First-principles data

The (110) surface of Ba3Ga2 (C2/c) (12.3 Å film) was studied in r²SCAN+SOC, where its work function equals 2.3 eV.
the Co3Si(101) surface (I4/mcm, no. 140) (t_film = 4.0 Å) was studied in HSEsol (remark: doubtful), where its work function equals 4.5 eV.
the CsRbTlSb(100) surface (Imm2, no. 44) (t_film = 6.9 Å) was studied in PBEsol, where its work function equals 2.5 eV.
the WAlO4(010) surface (P2_1/c, no. 14) (t_film = 9.0 Å) was studied in r2SCAN, where its work function equals 4.8 eV.
A neutral Se-on-Sb antisite in a sheet of Bi4Sb2SeTe8 (30-atom cell) was studied in PBEsol+D3(BJ) (remark: doubtful), where its work function equals 5.0 eV.
Within mBEEF, the Ti3Cu2Ga(110) surface (P4/mmm, no. 123) (t_film = 7.9 Å) is found to have a work function of 4.0 eV.
A Bi_{Se} center (next to 1 Sn and 2 Ta) in a sheet of TaSnSSe3 (16.7% Bi substitution) was studied in r2SCAN (remark: doubtful), where its work function equals 5.0 eV.
the Zr2Ir(101) surface (I4/mcm, no. 140) (t_film = 10.6 Å) was studied in PBEsol, where its work function equals 3.8 eV.
Within r²SCAN+SOC, the CaSc2Pt3(110) surface (P4/mmm, no. 123) (t_film = 9.2 Å) is found to have a work function of 3.4 eV.
Within PBEsol, a slab cut parallel to the (100) plane of Ba2Ag (approximately 12 Å thick, with Cu on the outermost Ag sites) is found to have a work function of 2.7 eV.
Within PBEsol+D3, a two-dimensional (2D) nanosheet of Cu2Sb2S5 (C2/m, no. 12) (2L) is found to have a work function of 5.8 eV.
The (0001) surface of Co (R-3m) (22.6 Å film) was studied in r²SCAN+rVV10, where its work function equals 4.7 eV. Experiment gives Co (hcp, P63/mmc) a work function of 5.1 eV ((0001) face, 300 K, photoemission).
A Sb_{Zr} center (next to 6 Te) in a sheet of ordered ZrSe0.5Te1.5 (sublattice concentration 1/12) was studied in WC, where its work function equals 5.2 eV.
the Nb4RhPt3(110) surface (P4/mmm, no. 123) (t_film = 3.9 Å) was studied in HSE06, where its work function equals 4.2 eV.
The (110) surface of Hf3P (I-4) (15.0 Å film) was studied in r2SCAN, where its work function equals 3.3 eV.
The (10-10) surface of CaSb (P63/mmc) (4.1 Å film) was studied in revTPSS, where its work function equals 2.9 eV.
the MgGaAs(100) surface (C2, no. 5) (t_film = 11.1 Å) was studied in LDA, where its work function equals 4.4 eV.
the MnNi5(10-10) surface (P-62m, no. 189) (t_film = 11.1 Å) was studied in PBEsol, where its work function equals 4.6 eV.
the Ti3MoAl2(11-20) surface (P-3m1, no. 164) (t_film = 8.9 Å) was studied in PBEsol, where its work function equals 4.6 eV.
Within PBEsol, the YNi2Cu4(101) surface (I4/mmm, no. 139) (t_film = 11.3 Å) is found to have a work function of 4.7 eV.
the Ta2Mo2C3(001) surface (C2/m, no. 12) (t_film = 5.2 Å) was studied in PBEsol, where its work function equals 4.0 eV.
A slab cut parallel to the (110) plane of HfTiCu (around 11 Å in thickness) was studied in r2SCAN, where its work function equals 4.0 eV.
Within r²SCAN+D3(BJ), a two-dimensional (2D) nanosheet of NiTeS (P3m1, no. 156) (4L) (remark: doubtful) is found to have a work function of 4.5 eV.
The (101) surface of Ti5Co4Al (P4/mmm) (5.7 Å film) was studied in PBEsol, where its work function equals 4.2 eV.